Simulation summary

crystal & symmetry & case & experimental value & theory & remark & result \\
\hline
Cu$_2$ZnGeTe$_2$Se$_2$ & Fmm2, orthorhombic & - & - & DFT-HSE06 & doubtful & calculated band-gap energy 0.3 eV \\
nickel selenide(1 0 0) surface & P4$_2$/mnm, tetragonal & 9.6 Å film & - & DFT-HSE06 & - & WF 5.7 eV \\
La3In2Ga & P-3m1 & (10-10) surface, 14.1 Å film & - & DFT-HSE06 & - & calculated band-gap energy 0.0 eV \\
Sc-Hf-Zn compound Sc$_5$HfZn$_6$ & - & slab cut parallel to the (010) plane, about 14 Å thick ({110} on the underlying cubic axes), with Zr for the outermost Sc & - & DFT-HSE06 & - & calculated band-gap energy 0.0 eV \\
SrSnS$_2$F(1 0 0) surface & P4/nmm, tetragonal & 5.8 Å film & - & PET-MAD-S 1.6 (machine-learned potential) & - & surface energy γ 0.6 J m-2 \\
chalcopyrite CuAlSe2 & I-42d & Ni substituting for Cu, 1 in 16 & - & DFT-HSE06 & - & lattice parameter a 5.645 angstrom; c-axis length 11.01 angstrom; average distance from the dopant site to its 4 nearest neighbors 2.440 angstrom; ΔV$_{atom}$/V$_{atom}$ 0.012 % \\
Hg$_2$SeTe(1 0 0) surface & Pmn2$_1$, orthorhombic & 9.0 Å film & - & mBEEF & - & surface energy γ 0.1 J m-2 \\
β-gallium nitride & - & V$_\text{Ga}^{0}$, 32-atom cell, Ga-rich & - & PET-OMat-S+D3(BJ) (machine-learned potential) & - & ΔE$_f$ 7.7 eV \\
Ir5Co4 & I4/mmm & (110) surface, 11.0 Å film & - & PBEsol+DMFT & not the ground state & largest persistent d-electron local moment in the paramagnet 1.052 Bohr magnetons; maximum instantaneous local moment of a d shell 1.740 Bohr magnetons; mass enhancement factor 1.906 \\
SrCu$_2$AsSb & P4/nmm, tetragonal & - & - & HSEsol & - & electronic density of states near the Fermi level (within about 0.2 eV) 0.324 states/eV per atom \\
Ta-Mn-Fe-Sn compound TaMnFeSn & F$\bar{4}$3m, cubic & - & - & r2SCAN+rVV10 & - & V/N 14 Å³/atom \\
Hf-Mn-Ir compound Hf$_3$Mn$_2$Ir & P4/mmm, tetragonal & (1 0 1) surface plane, 12.0 Å film & - & DFT-r2SCAN & - & total magnetic moment per atom 0.4 μ_B/atom \\
SrNi$_2$Si$_2$N & I4/mmm, tetragonal & Si$_\text{Ni}^{0}$, 30-atom cell, from the pure elements & - & DFT-HSE06 & doubtful: it includes the strain energy of another functional's geometry & ΔE$_f$ 1.3 eV \\
fluorite-type PtSn$_2$ & - & Ge$_\text{Pt}$, 1 in 8 & - & DFT-r2SCAN & doubtful & substitutional energy 2.9 eV \\
Y2ScCu3 & P4/mmm & (101) surface, 9.6 Å film & - & DFT-HSE06 & - & calculated band-gap energy 0.0 eV \\
Pt-Cu compound Pt$_5$Cu & Cmmm, orthorhombic & V$_\text{Pt}^{0}$ (site 1 of 3), 36-atom cell, Pt-rich & - & vdW-DF-C09 & doubtful: it includes the strain energy of another functional's geometry & ΔE$_f$ 2.0 eV \\
Ba$_2$HfO$_4$ (barium hafnium oxide) & I4/mmm, tetragonal & (0 0 1) surface plane, 13.3 Å film & - & PBE0@PBE & - & calculated band-gap energy 4.8 eV \\
GaAl$_7$P$_8$ (gallium aluminum phosphide) & P3m1, trigonal & V$_\text{P}^{0}$ (site 2 of 8), 48-atom cell, from the pure elements & - & DFT-PBEsol & - & ΔE$_f$ 4.0 eV \\
orthorhombic germanium monosulfide & Pnma, orthorhombic & substitutional vanadium on the germanium site, 1 in 16 & - & DFT-HSE06 & - & calculated energy gap between occupied and unoccupied states 1.701 eV; net spin magnetisation per cell 3 Bohr magnetons; highest spin moment of any atom 2.517 Bohr magnetons \\
Zr$_4$NbN$_4$ (zirconium niobium nitride) & I4/m, tetragonal & (1 0 0) surface plane, 14.1 Å film & - & BLYP & - & electronic density of states near the Fermi level (within about 0.2 eV) 0.444 states/eV per atom \\
IrNiSi (iridium nickel silicide) & F$\bar{4}$3m, cubic & - & - & PET-OMat-S (machine-learned potential) & - & B$_0$ 212 GPa \\
Mn3Sn & P63/mmc & (10-10) surface, 9.3 Å film & - & DFT-r2SCAN & - & electronic density of states near the Fermi level (within about 0.2 eV) 0.717 states/eV per atom; spin polarization near the Fermi level -43.55 %; highest spin moment of any atom 4.235 Bohr magnetons \\
Sc$_8$As$_4$S$_3$ & C2/m, monoclinic & W$_\text{Sc}$ (next to 2 As and 3 S), 1 in 16 & - & r2SCAN+rVV10 & - & substitutional energy 4.9 eV \\
MgIn2Ru3Co6C3 & C2/m & - & - & DFT-r2SCAN & - & electronic density of states near the Fermi level (within about 0.4 eV) 0.465 states/eV per atom; spin polarization near the Fermi level -32.80 %; highest spin moment of any atom 1.036 Bohr magnetons \\
Ca3Ga4Al2 & C2/m & neutral Al-on-Ca antisite (12-fold site), 27-atom cell, from the pure elements & - & DFT-PBEsol & - & ΔE$_f$ 2.5 eV \\
Sc4PtIn3 & P4/mmm & (110) surface, 11.4 Å film & - & r2SCAN+SOC & - & electronic density of states near the Fermi level (within about 0.2 eV) 0.655 states/eV per atom \\
CaMnGe$_2$O$_7$ & C2, monoclinic & - & - & PBEsol+U & - & highest spin moment of any atom 3.041 Bohr magnetons \\
AuAg$_2$S$_2$ (gold silver sulfide) & I4/mmm, tetragonal & (1 0 1) surface plane, 3.6 Å film & - & vdW-DF-C09 & doubtful: it includes the strain energy of another functional's geometry & surface energy γ 0.7 J m-2 \\
HfSn$_3$S$_7$Te & P3m1, trigonal & Sc$_\text{Hf}$, 1 in 4 & - & r2SCAN+D3(BJ) & - & lattice parameter a 3.699 angstrom; c-axis length 23.97 angstrom; average distance from the dopant site to its 6 nearest neighbors 2.581 angstrom; ΔV$_{atom}$/V$_{atom}$ -1.212 % \\
β-GaSe & P63/mmc & - & band gap = 2.01 eV (295 K, photoluminescence peak) & HSE06+D3(BJ) & - & calculated largest energy gap near the Fermi level 1.880 eV; calculated energy gap between occupied and unoccupied states 1.880 eV \\
oP10-iron tetraboride(0 0 1) surface & - & 6.0 Å film & - & DFT-r2SCAN & doubtful & WF 5.3 eV \\
SrAg$_6$As$_2$ (strontium silver arsenide) & P4/mmm, tetragonal & V$_\text{Sr}^{0}$, 36-atom cell & - & optB88-vdW & - & electronic density of states near the Fermi level (within about 0.4 eV) 0.335 states/eV per atom \\